Simulation summary

Measurements on Ge2Sb2Te5 (hexagonal, P-3m1) at ambient pressure find an optical gap of 0.5 eV.
Task: estimate the PBE result for hexagonal GST-225 (1.5 GPa) (remark: doubtful: the gap is so narrow that the bands may be crossed or inverted).
Answer: calculated energy gap 0.1 eV

Q: What does PBEsol give for orthorhombic N3VW2 in Immm (remark: not the ground state)?
A: The crystallographic density Dx is 13.25 g/cm3, the average distance from each atom to its closest neighbor is 2.075 angstrom, the unit-cell parameter a is 2.860 angstrom, the lattice parameter b is 4.206 angstrom, the c lattice constant is 9.601 angstrom and the W-site bond length averaged over the 6 nearest neighbours is 2.176 angstrom.

Q: What does r2SCAN0 give for monoclinic GeO4Si in P2_1 (fixed SnSiO4 cell)?
A: The calculated energy gap is 7.3 eV.

Task: estimate the HSE06 result for tetragonal O9Pb3Ti2Zr in P4mm.
Answer: calculated direct band gap 3.922 eV

Q: What does GW (G0W0@PBE) give for tetragonal InN2Sc in P4/mmm?
A: The calculated direct band gap is 1.555 eV.

Experiment gives WSSe (alloy, P63/mmc) an optical gap of 1.77 eV (1 layer, micro-photoluminescence peak).
Task: estimate the PBE0@PBE result for WSSe in R3m.
Answer: calculated direct band gap 3.028 eV

Task: estimate the rSCAN result for rhombohedral C2SiZr in R3m.
Answer: cell volume per atom 13 A^3/atom

Q: What does PBEsol give for monoclinic Ir7Ni in C2/m (biaxial ε∥ = -1.2%, (100) plane)?
A: The maximum first-shell bond length around iridium is 2.698 angstrom and the (100) out-of-plane strain is 0.677 %.

Task: estimate the PET-OMat-S (machine-learned potential) result for trigonal nickel dibromide (NiBr2) in P-3m1 (octahedral 1T input geometry) (remark: doubtful: it includes the strain energy of another functional's geometry).
Answer: relative total energy (P42/mnm phase taken as zero) -99.06 meV per atom

When SiC (4H, P63mc) at ambient pressure is measured, the band gap is 3.2 eV (300 K).
Q: What does GW (G0W0@PBE) give for 4H-carborundum (4 GPa)?
A: The calculated energy gap is 3.1 eV.

Task: estimate the LDA result for TiNiGeSi in Pmn21.
Answer: N(E) within ~0.2 eV of EF 0.328 states/eV per atom

Q: What does LDA give for trigonal Cd3MgO4 in P3m1 ([0001] axis strained uniaxially by +1%)?
A: The unit-cell parameter a is 3.449 angstrom, the c lattice constant is 11.43 angstrom, the crystallographic density Dx is 6.000 g/cm3, the average distance from each atom to its closest neighbor is 2.088 angstrom, the d_min(Cd–first shell) is 2.154 angstrom and the maximum first-shell bond length around cadmium is 2.181 angstrom.

When unstrained CuO (monoclinic tenorite, C2/c) is measured, the highest zone-centre phonon is 633.5 cm⁻¹ (powder, in situ Raman).
Q: What does PBEsol give for tetragonal copper(II) oxide (CuO) in P4_2/mmc (+1.5% shear, axes [110] and [001]) (remark: without LO-TO splitting)?
A: The top zone-centre optical mode is 555 1/cm.

Task: estimate the rev-vdW-DF2 result for rhombohedral FeS3Sn in R3m (remark: not the ground state).
Answer: enthalpy of formation -0.4 eV atom⁻¹

When Ge (Fd-3m) is measured, the Poisson's ratio is 0.207 (isotropic average of measured elastic constants), the Knoop hardness is 7.65 GPa, the longitudinal speed of sound is 5400 m/s, the transverse speed of sound is 3.26 km/s and the Debye temperature is 370 K (diamond, 0 K).
Q: What does r²SCAN give for diamond-cubic Ge in Fd-3m?
A: The polycrystalline Poisson's ratio ν (Hill average) is 0.196, the empirically predicted hardness HV is 8.168 GPa, the aggregate compressional wave velocity VP is 5.209 km/s, the polycrystalline shear wave velocity is 3.203 km/s and the θD from the mean sound velocity is 370.7 K.

Task: estimate the LDA result for orthorhombic InSe5Sr2Y in Cmc2_1.
Answer: conduction-band effective mass 0.19 mₑ